DFT results

MACE-MPA-0 (machine-learned potential) gives tetragonal Ga<sub>6</sub>PdNa (No. 123) an isotropic shear modulus μ (Hill approximation) of 15.95 GPa, a Hill-averaged Young's modulus of 43.22 GPa, an elastic tensor component C<sub>11</sub> of 68.99 GPa, an elastic tensor component C<sub>12</sub> of 28.35 GPa, an elastic tensor component C<sub>13</sub> of 44.15 GPa and an elastic tensor component C<sub>33</sub> of 89.87 GPa.
MACE-MPA-0 (machine-learned potential) gives rhombohedral AlInO<sub>3</sub> (No. 167) an isotropic shear modulus μ (Hill approximation) of 49.72 GPa, a Hill-averaged Young's modulus of 136.3 GPa, an elastic tensor component C<sub>11</sub> of 288.1 GPa, an elastic tensor component C<sub>12</sub> of 233.4 GPa, an elastic tensor component C<sub>13</sub> of 80.21 GPa and an elastic tensor component C<sub>33</sub> of 262.4 GPa.
PET-OMat-S (machine-learned potential) gives tetragonal Zr<sub>5</sub>SiN<sub>8</sub> (No. 82) an isotropic shear modulus μ (Hill approximation) of 29.31 GPa, a Hill-averaged Young's modulus of 80.75 GPa, an elastic tensor component C<sub>11</sub> of 145.2 GPa, an elastic tensor component C<sub>12</sub> of 131.4 GPa, an elastic tensor component C<sub>13</sub> of 61.32 GPa and an elastic tensor component C<sub>33</sub> of 191.6 GPa.
MACE-MPA-0 (machine-learned potential) predicts that hexagonal Pd<sub>6</sub>GeSi<sub>2</sub> (No. 189) has an isotropic shear modulus μ (Hill approximation) of 42.69 GPa, a Hill-averaged Young's modulus of 118.0 GPa, an elastic tensor component C<sub>11</sub> of 222.2 GPa, an elastic tensor component C<sub>12</sub> of 154.8 GPa, an elastic tensor component C<sub>13</sub> of 151.6 GPa and an elastic tensor component C<sub>33</sub> of 167.7 GPa.
SevenNet-0 (machine-learned potential) gives tetragonal FeBaCO<sub>2</sub> (No. 123) an isotropic shear modulus μ (Hill approximation) of 45.15 GPa, a Hill-averaged Young's modulus of 119.6 GPa, an elastic tensor component C<sub>11</sub> of 143.9 GPa, an elastic tensor component C<sub>12</sub> of 115.6 GPa, an elastic tensor component C<sub>13</sub> of 51.01 GPa and an elastic tensor component C<sub>33</sub> of 319.8 GPa.
Measurements on SnS (Pnma) find a shear modulus of 23.11 GPa (polycrystal, 97% dense, ultrasonic speeds), a Young's modulus of 39.6 GPa (ultrasonic pulse echo) and a Poisson's ratio of 0.251 (polycrystal, 97% dense, ultrasonic longitudinal and transverse speeds). DFT-PBE predicts that rock-salt SnS (No. 225) has an isotropic shear modulus μ (Hill approximation) of 31.56 GPa, a Hill-averaged Young's modulus of 79.66 GPa, an elastic tensor component C<sub>11</sub> of 134.1 GPa, an elastic tensor component C<sub>12</sub> of 16.60 GPa, an elastic tensor component C<sub>44</sub> of 20.27 GPa and a ν<sub>VRH</sub> of 0.262.
DFT-PBE predicts that Sn2PbSeTe2 (P3m1) has an isotropic shear modulus μ (Hill approximation) of 11.06 GPa, a Hill-averaged Young's modulus of 29.68 GPa, an elastic tensor component C<sub>11</sub> of 66.19 GPa, an elastic tensor component C<sub>12</sub> of 21.13 GPa and an elastic tensor component C<sub>13</sub> of 20.60 GPa.
PET-OMat-S (machine-learned potential) predicts that rhombohedral ordered Mg<sub>0.2</sub>Cd<sub>0.2</sub>Zn<sub>0.6</sub>Te (No. 160) has an isotropic shear modulus μ (Hill approximation) of 16.52 GPa, a Hill-averaged Young's modulus of 43.39 GPa, an elastic tensor component C<sub>11</sub> of 61.17 GPa, an elastic tensor component C<sub>12</sub> of 29.07 GPa, an elastic tensor component C<sub>13</sub> of 23.52 GPa and an elastic tensor component C<sub>33</sub> of 73.80 GPa.
DFT-PBEsol predicts that cubic TiRb<sub>4</sub>Se<sub>4</sub> (No. 215) has an isotropic shear modulus μ (Hill approximation) of 7.56 GPa, a Hill-averaged Young's modulus of 19.47 GPa, an elastic tensor component C<sub>11</sub> of 30.56 GPa, an elastic tensor component C<sub>12</sub> of 7.67 GPa and an elastic tensor component C<sub>44</sub> of 5.69 GPa.
MACE-MPA-0 (machine-learned potential) gives cubic Fe<sub>4</sub>ScCa (No. 216) an isotropic shear modulus μ (Hill approximation) of 47.42 GPa, a Hill-averaged Young's modulus of 121.2 GPa, an elastic tensor component C<sub>11</sub> of 144.7 GPa, an elastic tensor component C<sub>12</sub> of 64.55 GPa and an elastic tensor component C<sub>44</sub> of 53.08 GPa.
As measured, unstrained ZnSe (F-43m) has a shear modulus of 28.9 GPa (polycrystal, ultrasonic pulse-echo overlap) and a Young's modulus of 70 GPa (CVD material). PET-OMAD-S (machine-learned potential) gives hexagonal ZnSe (No. 186) (lattice parameters set to ZnS values) an isotropic shear modulus μ (Hill approximation) of 24.44 GPa, a Hill-averaged Young's modulus of 68.75 GPa, an elastic tensor component C<sub>11</sub> of 155.7 GPa, an elastic tensor component C<sub>12</sub> of 112.9 GPa, an elastic tensor component C<sub>13</sub> of 94.03 GPa and an elastic tensor component C<sub>33</sub> of 188.9 GPa.
MACE-MPA-0 (machine-learned potential) gives monoclinic ZrGeO<sub>4</sub> (No. 13) an isotropic shear modulus μ (Hill approximation) of 31.11 GPa, a Hill-averaged Young's modulus of 87.57 GPa, a ν<sub>VRH</sub> of 0.407, a longitudinal wave speed c<sub>L</sub> in a polycrystal of 6.353 km/s, a transverse sound velocity v<sub>t</sub> of the polycrystalline aggregate of 2.512 km/s and a Debye characteristic temperature from elastic data of 362.4 K.
DFT-PBEsol predicts that orthorhombic ordered Cd<sub>0.5</sub>Hg<sub>0.5</sub>S<sub>0.5</sub>Se<sub>0.5</sub> (No. 25) has an isotropic shear modulus μ (Hill approximation) of 15.19 GPa, a Hill-averaged Young's modulus of 41.78 GPa, a ν<sub>VRH</sub> of 0.375, a longitudinal wave speed c<sub>L</sub> in a polycrystal of 3.398 km/s, a transverse sound velocity v<sub>t</sub> of the polycrystalline aggregate of 1.518 km/s and a Debye characteristic temperature from elastic data of 170.6 K.
SevenNet-0 (machine-learned potential) gives orthorhombic Pt<sub>2</sub>CoFe (No. 47) an isotropic shear modulus μ (Hill approximation) of 66.76 GPa, a Hill-averaged Young's modulus of 181.7 GPa, a ν<sub>VRH</sub> of 0.361, a longitudinal wave speed c<sub>L</sub> in a polycrystal of 4.449 km/s, a transverse sound velocity v<sub>t</sub> of the polycrystalline aggregate of 2.075 km/s and a Debye characteristic temperature from elastic data of 292.0 K.
PET-MAD-S 1.6 (machine-learned potential) predicts that monoclinic AlGa<sub>2</sub>In<sub>3</sub>P<sub>6</sub> (No. 8) has an isotropic shear modulus μ (Hill approximation) of 39.23 GPa, a Hill-averaged Young's modulus of 99.55 GPa, a ν<sub>VRH</sub> of 0.269, a hardness (Vickers, empirical estimate) of 5.924 GPa, a longitudinal wave speed c<sub>L</sub> in a polycrystal of 5.433 km/s and a transverse sound velocity v<sub>t</sub> of the polycrystalline aggregate of 3.054 km/s.
PET-OMat-S (machine-learned potential) predicts that orthorhombic FeZnO<sub>2</sub> (No. 47) (remark: doubtful) has an isotropic shear modulus μ (Hill approximation) of 46.73 GPa, a Hill-averaged Young's modulus of 126.8 GPa, a highest zone-center phonon frequency of the computed cell of 482.2 cm^-1, a ν<sub>VRH</sub> of 0.357, a longitudinal wave speed c<sub>L</sub> in a polycrystal of 5.874 km/s and a transverse sound velocity v<sub>t</sub> of the polycrystalline aggregate of 2.771 km/s.
PET-OMAD-S (machine-learned potential) gives hexagonal MoTaN<sub>2</sub> (No. 187) an isotropic shear modulus μ (Hill approximation) of 173.8 GPa, a Hill-averaged Young's modulus of 443.7 GPa, an elastic tensor component C<sub>11</sub> of 543.1 GPa, an elastic tensor component C<sub>12</sub> of 198.4 GPa, an elastic tensor component C<sub>13</sub> of 210.1 GPa and an elastic tensor component C<sub>33</sub> of 674.4 GPa.
PET-MAD-S 1.6 (machine-learned potential) gives In4GaAlAs6 (No. 156) an isotropic shear modulus μ (Hill approximation) of 29.57 GPa, a Hill-averaged Young's modulus of 76.03 GPa, an elastic tensor component C<sub>11</sub> of 99.69 GPa, an elastic tensor component C<sub>12</sub> of 43.58 GPa, an elastic tensor component C<sub>13</sub> of 30.28 GPa and an elastic tensor component C<sub>33</sub> of 125.0 GPa.
MACE-MPA-0 (machine-learned potential) gives orthorhombic Mn<sub>3</sub>B (No. 63) an isotropic shear modulus μ (Hill approximation) of 131.4 GPa, a Hill-averaged Young's modulus of 329.8 GPa, a ν<sub>VRH</sub> of 0.255, a longitudinal wave speed c<sub>L</sub> in a polycrystal of 7.224 km/s, a transverse sound velocity v<sub>t</sub> of the polycrystalline aggregate of 4.141 km/s and a Debye characteristic temperature from elastic data of 646.2 K.
SevenNet-0 (machine-learned potential) gives AlSc2InN4 (P4/mmm) an isotropic shear modulus μ (Hill approximation) of 112.8 GPa, a Hill-averaged Young's modulus of 284.6 GPa, an elastic tensor component C<sub>11</sub> of 337.6 GPa, an elastic tensor component C<sub>12</sub> of 140.2 GPa, an elastic tensor component C<sub>13</sub> of 127.9 GPa and an elastic tensor component C<sub>33</sub> of 328.1 GPa.
PET-MAD-S 1.6 (machine-learned potential) predicts that Hf3Zr3TiN7 (I4mm) has an isotropic shear modulus μ (Hill approximation) of 132.4 GPa, a Hill-averaged Young's modulus of 331.7 GPa, an elastic tensor component C<sub>11</sub> of 392.9 GPa, an elastic tensor component C<sub>12</sub> of 200.8 GPa, an elastic tensor component C<sub>13</sub> of 81.89 GPa and an elastic tensor component C<sub>33</sub> of 491.8 GPa.
MACE-MPA-0 (machine-learned potential) gives K2FeCoSe4 (C2) an isotropic shear modulus μ (Hill approximation) of 7.19 GPa, a Hill-averaged Young's modulus of 19.12 GPa, a ν<sub>VRH</sub> of 0.329, a longitudinal wave speed c<sub>L</sub> in a polycrystal of 2.681 km/s, a transverse sound velocity v<sub>t</sub> of the polycrystalline aggregate of 1.352 km/s and a Debye characteristic temperature from elastic data of 150.7 K.
SevenNet-l3i5 (machine-learned potential) predicts that tetragonal InSc<sub>2</sub>N<sub>3</sub> (No. 139) has an isotropic shear modulus μ (Hill approximation) of 108.2 GPa, a Hill-averaged Young's modulus of 271.7 GPa, an elastic tensor component C<sub>11</sub> of 344.9 GPa, an elastic tensor component C<sub>12</sub> of 104.8 GPa, an elastic tensor component C<sub>13</sub> of 117.0 GPa and an elastic tensor component C<sub>33</sub> of 302.8 GPa.
MACE-MPA-0 (machine-learned potential) gives monoclinic WTaCSi (No. 12) an isotropic shear modulus μ (Hill approximation) of 92.65 GPa, a Hill-averaged Young's modulus of 248.2 GPa, a ν<sub>VRH</sub> of 0.339, a longitudinal wave speed c<sub>L</sub> in a polycrystal of 5.415 km/s, a transverse sound velocity v<sub>t</sub> of the polycrystalline aggregate of 2.670 km/s and a Debye characteristic temperature from elastic data of 380.2 K.